DFT results

layered LiCrO2 (space group R-3m) | DFT-PBE | bulk modulus: 124 GPa; vs measured: bulk modulus = 161 GPa
TlLu<sub>2</sub>CuS<sub>4</sub> (space group R3m) | r2SCAN+rVV10 | bulk modulus: 66 GPa
CsLaHf<sub>2</sub>S<sub>6</sub> (space group C2/m) | DFT (r2SCAN) | bulk modulus: 25 GPa
Nd<sub>3</sub>Pd<sub>3</sub>Bi<sub>4</sub> (space group P-4m2) | DFT (r2SCAN) | bulk modulus: 72 GPa
CeTi<sub>3</sub>N<sub>5</sub> (space group Cmcm) | DFT-PBE | bulk modulus: 225 GPa
β-V2N (space group P-31m) | DFT-PBE | bulk modulus: 267 GPa
sulvanite Cu<sub>3</sub>NbS<sub>4</sub> | DFT (r2SCAN) | bulk modulus: 43 GPa
BaAuP (space group P-6m2) | DFT (r2SCAN) | bulk modulus: 64 GPa
Ta5Ge3 (space group I4/mcm) | DFT (r2SCAN) | bulk modulus: 215 GPa
ZrC (space group P6<sub>3</sub>/mmc) | DFT-PBE | bulk modulus: 220 GPa; vs measured: ZrC (cubic, Fm-3m): bulk modulus = 223 GPa (293 K, polycrystal average from single-crystal data)
CaTa2N2 (space group R-3m) | DFT (r2SCAN) | bulk modulus: 220 GPa
Cr<sub>2</sub>Ga<sub>3</sub> (space group P4/m) | DFT (r2SCAN) | bulk modulus: 83 GPa
Hf<sub>2</sub>Zr<sub>2</sub>In (space group P2<sub>1</sub>/m) | DFT (r2SCAN) | bulk modulus: 104 GPa
hP12-WB2 (space group P63/mmc) | DFT (r2SCAN) | bulk modulus: 337 GPa; vs measured: bulk modulus = 349 GPa (powder, ultrasonic)
Mo<sub>3</sub>Ru<sub>4</sub>Pd (space group P-6m2) | DFT (r2SCAN) | bulk modulus: 285 GPa
K<sub>2</sub>LiScBr<sub>6</sub> (space group Fm-3m) | r2SCAN+rVV10 | bulk modulus: 24 GPa
LuMgBC<sub>2</sub> (space group Cm) | DFT (r2SCAN) | bulk modulus: 109 GPa
W<sub>6</sub>CoP<sub>2</sub> (space group P-4m2) | DFT (r2SCAN) | bulk modulus: 289 GPa
CaCu5-type YCu5 (space group P6/mmm) | DFT (r2SCAN) | bulk modulus: 124 GPa
CsAlGeSi<sub>4</sub> (space group I-4m2) | DFT (r2SCAN) | bulk modulus: 60 GPa
LaOsPtP<sub>2</sub> (space group P4/nmm) | DFT (r2SCAN) | bulk modulus: 165 GPa
CaMgSi (space group Pnma) | DFT (r2SCAN) | bulk modulus: 53 GPa
U<sub>2</sub>IrC<sub>2</sub> (space group I4/mmm) | DFT (r2SCAN) | bulk modulus: 180 GPa
Si4BiAs5 (space group P-3m1) | r2SCAN+rVV10 | bulk modulus: 35 GPa
Ti2Mn3Ga (space group C2/m) | DFT (r2SCAN) | bulk modulus: 91 GPa
NaLiGeO<sub>3</sub> (space group C2/m) | DFT (r2SCAN) | bulk modulus: 125 GPa
Ni2B6O11 (space group C2) | r2SCAN+U | bulk modulus: 205 GPa
TlNO<sub>3</sub> (space group Pnma) | r2SCAN+rVV10 | bulk modulus: 27 GPa
SmMnCoSiC (space group C2/m) | DFT (r2SCAN) | bulk modulus: 131 GPa
TlMn2CrO6 (space group P-1) | r2SCAN+rVV10 | bulk modulus: 51 GPa
Pd<sub>2</sub>Au<sub>2</sub>PbSb<sub>3</sub> (space group Imm2) | DFT (r2SCAN) | bulk modulus: 97 GPa
HfPt (space group Pnma) | DFT (r2SCAN) | bulk modulus: 190 GPa